DFT results

[rigid-ion Morse (force field)] Mg4SnSiO8 (P3m1) (remark: without LO-TO splitting): top zone-centre optical mode = 888 cm-1
[MACE-MPA-0 (machine-learned potential)] Ti4NbCu3 (No. 123) (remark: doubtful: it relaxed to a cell whose proportions differ from the given one's by over 8%; without LO-TO splitting): top zone-centre optical mode = 218 cm-1
[rVV10] Ga4Te2SeS (No. 160) (remark: without LO-TO splitting): top zone-centre optical mode = 276 cm-1
[optB88-vdW] SrLaN (No. 129) (remark: without LO-TO splitting): top zone-centre optical mode = 400 cm-1
[MACE-MPA-0 (machine-learned potential)] CoIrNi2Cu2 (No. 12) (remark: without LO-TO splitting): top zone-centre optical mode = 249 cm-1
[MACE-MPA-0 (machine-learned potential)] MgAl2Te4 (No. 40) (remark: without LO-TO splitting): top zone-centre optical mode = 322 cm-1
[MACE-MPA-0 (machine-learned potential)] Ba2GeO4 (No. 40) (remark: without LO-TO splitting): top zone-centre optical mode = 691 cm-1
[rVV10] C2H8N4O3 (No. 14), P = 1 GPa (remark: without LO-TO splitting): top zone-centre optical mode = 3404 cm-1
[PBEsol] Lu2AsTe (No. 194) (remark: without LO-TO splitting): top zone-centre optical mode = 208 cm-1
[GFN1-xTB (tight binding)] Al2GaPAs2 (Imm2) (remark: without LO-TO splitting): top zone-centre optical mode = 399 cm-1
[LDA] rocksalt ScN (No. 225), (001)-plane biaxial strain: +1% (remark: without LO-TO splitting): top zone-centre optical mode = 341 cm-1 [measured: ScN (Fm-3m): highest zone-centre phonon 340.7 cm⁻¹ (film, spectroscopic ellipsometry)]
[MACE-MPA-0 (machine-learned potential)] CoAg2 (No. 139) (remark: without LO-TO splitting): top zone-centre optical mode = 176 cm-1
[PET-OMat-S (machine-learned potential)] Rb3NaAg2Bi2 (No. 6) (remark: without LO-TO splitting): top zone-centre optical mode = 155 cm-1
[PET-MAD-S 1.6 (machine-learned potential)] CaLaCuSSe2 (Cmcm) (remark: without LO-TO splitting): top zone-centre optical mode = 263 cm-1
[PET-MAD-S 1.6 (machine-learned potential)] β-BaCu2S2, uniaxial strain ∥ [110]: +1.5%, transverse dimensions constant (remark: without LO-TO splitting): top zone-centre optical mode = 290 cm-1
[PET-OMat-S+D3(BJ) (machine-learned potential)] PbHg3SeTe3 (No. 25) (remark: without LO-TO splitting): top zone-centre optical mode = 138 cm-1